First-principles data

Calculations on spinel cadmium chromium selenide with revPBE yield a lattice parameter a of 10.955 angstrom. In experiments on it, a = 10.755 Å (spinel).
With BLYP, we obtain for CdI2-type TiCl2 (P-3m1) (remark: it relaxed far from the starting structure) a spin magnetic moment μS on the titanium atom of 1.36 μ_B.
Calculations on hcp lutetium with SCAN yield a spin magnetic moment μS on the lutetium atom of 0.20 μ_B.
Calculations on cristobalite-type BPO4 (I-4) with r2SCAN yield a cohesive energy of 5.97 eV per atom.
Calculations on skutterudite iridium triarsenide with r2SCAN yield a calculated direct band gap of 0.37 eV.
Calculations on CsCl-type TlBr (Pm-3m) with RPBE (remark: of the electrons alone, at long wavelengths) yield an optical index n of 2.22 and a birefringence of 0.000. In experiments on it, the refractive index is 2.35 (at 750 nm).
With revPBE, we obtain for cubic Laves phase HfZn2 a speed of sound for longitudinal waves of 4.24 km s⁻¹, a shear sound velocity of 2.41 km s⁻¹ and a θD of 310 K. Measurements on HfZn2 (Fd-3m) find a Debye temperature of 289 K (cubic Laves phase, MgCu2 type, polycrystal, calorimetric, at 0 K, zero field).
Calculations on zircon-type neodymium vanadate with PBEsol (remark: 4f levels left out) yield a calculated direct band gap of 2.96 eV. In experiments on it, the optical gap is 3.72 eV (at room temperature, by reflectance and optical absorption, on a single crystal).
With r2SCAN, we obtain for pyrochlore ytterbium titanate a calculated direct band gap of 0.66 eV.
Calculations on α-cesium chloride with r2SCAN+D4 yield a bulk modulus B of 19 GPa. Measurements on it find a bulk modulus of 18.2 GPa (295 K, average of room-temperature measurements in Landolt-Börnstein).
Calculations on CuCrO2 (R-3m) with PBE0 yield a rigidity modulus μ of the isotropic aggregate of 61.1 GPa, an E_iso of 164 GPa, an effective isotropic Poisson ratio of 0.342, a second-order elastic constant C11 of 254 GPa, a second-order elastic constant C12 of 79.7 GPa and a second-order elastic constant C13 of 126 GPa. In experiments on it, the C11 is 242 GPa (experimental value quoted from Aktas et al.).
With B3LYP, we obtain for Y3Fe5O12 (Ia-3d) a volume of 12 Å³/atom. In the lab, Y3Fe5O12 (Ia-3d) shows a volume of 11.79 Å³/atom (diffraction).
Calculations on alpha-Sm (R-3m) with vdW-DF-cx yield a speed of sound for longitudinal waves of 3.03 km s⁻¹, a shear sound velocity of 1.76 km s⁻¹ and a θD of 183 K. Measurements on Sm (R-3m) find a longitudinal speed of sound of 2.89 km/s, a transverse speed of sound of 1.618 km/s (293 K) and a Debye temperature of 166 K (rhombohedral).
Calculations on KEuGeS4 (P21) with r2SCANh yield a calculated bandgap of 0.6 eV. Measurements on it find a band gap of 1.71 eV.
With r2SCAN+D3, we obtain for the ytterbium iron oxide YbFe2O4 (R-3m) (remark: in its own antiferromagnetic order) a total magnetic moment per atom of 0.0 Bohr magnetons per atom.
Calculations on diamond (carbon) (at the r2SCAN geometry) with HSE06 with spin-orbit coupling yield a calculated direct band gap of 6.98 eV. Experiment gives it a smallest direct gap of 7.4 eV (diamond, 300 K).